First-principles data

formula	symmetry	measured	method	remark	formation energy [eV/atom]
Co2 Ge4 Ni1 Pd1	#6	-	PBE	doubtful: it includes the strain energy of another functional's geometry	-0.28
Bi2 In1 Sb1 Te6	#6	-	r²SCAN+rVV10	doubtful: it includes the strain energy of another functional's geometry	-0.25
Ga1 N6 Sc5	#12	-	PW91	doubtful: it includes the strain energy of another functional's geometry	-1.62
Cd1 Mg1 S3 Se1 Zn2	#8	-	r²SCAN	-	-1.05
Cd1 Ge1 O6 Si1 Zn1	#146	-	r²SCAN	-	-2.00
TaNb4N5	Amm2	-	PBEsol	-	-1.37
L12 NbZn₃	-	-	PBE	-	-0.16
Ge1 Ni2 Pd1 Pt1 Si3	#6	-	r²SCAN	-	-0.48
Cd8 S1 Se1 Te6	#8	-	PBEsol	-	-0.42
pyrochlore Bi2Sn2O7	Fd-3m	-	BLYP	doubtful: it includes the strain energy of another functional's geometry	-1.37
Cd3 Co1 S1 Se3	#38	-	PBE	-	-0.41
Ga1 In2 N6 Sc3	#12	-	PBEsol	doubtful: it includes the strain energy of another functional's geometry	-1.14
yttrium tantalate	#4	YTaO4 (M' monoclinic, P2/c): formation enthalpy -3.571 eV/atom (powder, 298 K, oxide melt solution calorimetry with literature oxide enthalpies)	PBE	-	-3.18
As1 Ga1 In1 Sb1	#6	-	SevenNet-0 (machine-learned potential)	-	-0.19
Mo1 S4 Ta1	#59	-	PBE	doubtful: it includes the strain energy of another functional's geometry	-0.95
Mo1 Nb1 Re1 S8 W1	#25	-	r²SCAN+D3(BJ)	-	-0.95
cubic barium disilicide	-	BaSi2 (Pnma): formation enthalpy -36.6 kcal/mol (298 K)	PBEsol	-	-0.42
tungsten(VI) dichloride dioxide	#26	WO2Cl2 (Immm): formation enthalpy -780.3 kJ/mol (298.15 K)	rev-vdW-DF2	-	-1.74
Li4S3O	P3m1	-	PBEsol	-	-1.06
tantalum ditelluride	#194	-	PBE	doubtful: it includes the strain energy of another functional's geometry	-0.29
Ir1 O10 Ru1 W2	#8	-	revPBE	doubtful: it includes the strain energy of another functional's geometry	-1.34
Al1 La3 O6	#36	-	PBEsol	-	-3.45
Ag1 Co2 Ta1	#123	-	PBE	-	0.09
Ge2As2O	Cmc21	-	MACE-MPA-0 (machine-learned potential)	-	-0.44